DFT results

Measurements on TiO2 (I41/amd) find a volume of 11.35 Å³/atom (298 K, diffraction). We ran SCAN on anatase titania and found that its volume per atom is 11 Å³ per atom.
When orthorhombic Na₉Ga₄ in Cmcm, No. 63 (+3% biaxial strain parallel to (001)) is calculated with r2SCAN (remark: doubtful), the DOS near EF (about ±0.4 eV) is 0.358 states/eV per atom.